Simulation summary

Formula & Symmetry & System & measured & Theory & Remark & Cell volume per atom [Å3/atom] \\
\hline
ScInS$_{2}$ & R3m & biaxially strained by -1.2% in the (0001) plane & - & PET-OMAD-S (machine-learned potential) & - & 21 \\
Al3BN2P2 & P-4m2 & at 8 GPa & - & PET-OMAD-S+D3(BJ) (machine-learned potential) & - & 12 \\
Ag$_{2}$Au$_{3}$Zn & P4/mmm & - & - & MS-B86bl & - & 17 \\
Na4Mg2Zn2SbAs3 & Fmm2 & - & - & AM05 & - & 23 \\
perovskite lanthanum lutetium oxide & - & - & - & SG4 & - & 14 \\
SrPdO$_{3}$ & P6$_{3}$22 & - & - & r²SCAN+D3(BJ) & - & 15 \\
Sr4SbPBr2 & I-4m2 & - & - & GGA-PBEsol & - & 33 \\
LuBr$_{2}$Cl & P1 & - & - & r²SCAN+rVV10 & - & 31 \\
Ca$_{2}$AuSb & I4/mmm & - & - & PET-OMAD-S (machine-learned potential) & - & 25 \\
Co$_{3}$Ag$_{3}$O$_{4}$ & R-3m & - & - & r²SCAN & not the ground state & 15 \\
Sc$_{2}$GaP & Cmcm & biaxially strained by -1% in the (001) plane & - & optPBE-vdW & - & 19 \\
orthorhombic iron tetraboride & - & - & volume 7.28 Å³/atom (diffraction) & GGA-PBEsol & - & 7 \\
Ni$_{8}$Sn & I4/mmm & biaxially strained by -3% in the (001) plane & - & SevenNet-l3i5 (machine-learned potential) & - & 11 \\
SrNiTeO$_{6}$ & P312 & biaxially strained by +3.6% in the (0001) plane & - & SevenNet-0+D3(BJ) (machine-learned potential) & - & 14 \\
Y$_{2}$SnSe$_{4}$ & C2/m & - & - & PET-OMAD-S (machine-learned potential) & - & 29 \\
Ag$_{2}$Sc$_{2}$S$_{3}$Se & C2 & biaxially strained by +1% in the (001) plane & - & GGA-PBEsol & - & 24 \\
TaWS$_{4}$ & P1 & - & - & HSE06+D3(BJ) & - & 17 \\
TaPd & P4/nmm & biaxially strained by -3% in the (001) plane & - & HISS & - & 16 \\
CdWS$_{4}$ & I4$_{1}$/a & - & - & MACE-MPA-0 (machine-learned potential) & - & 33 \\
MgZn$_{3}$Se$_{2}$Te$_{2}$ & Pm & - & - & r²SCAN & - & 27 \\
orthorhombic perovskite lanthanum indate & - & -2.25% uniaxial strain parallel to [100] & unstrained LaInO3 (Pnma): volume 13.97 Å³/atom (295 K, diffraction) & r²SCAN0 & - & 14 \\
Cd$_{3}$ZnSe$_{2}$Te$_{2}$ & P3m1 & - & - & r²SCAN & - & 30 \\
Ba3Sr3O2S4 & Cm & - & - & r²SCAN & - & 26 \\
GaBiO4 & Cmmm & - & - & GGA-PBEsol & - & 12 \\
YAuZnIn & F-43m & - & - & r²SCAN+rVV10 & - & 20 \\
TaNb3Mo3Al & R3 & - & - & vdW-DF2 & - & 18 \\
Ti4ZnPd & Cmmm & - & - & OFR2 & - & 16 \\
MgIrAgAl & F-43m & - & - & MS1 & - & 15 \\
ZnHg3Te4 & R3m & - & - & optB88-vdW & - & 36 \\
MgHgZn$_{2}$Se$_{4}$ & I-42m & - & - & AM05 & - & 26 \\
AlB2-type zirconium diboride & P6/mmm & - & volume 10.18 Å³/atom (diffraction) & HSE & - & 10 \\
HfNb2CN2 & Immm & - & - & PET-OMat-S (machine-learned potential) & - & 11 \\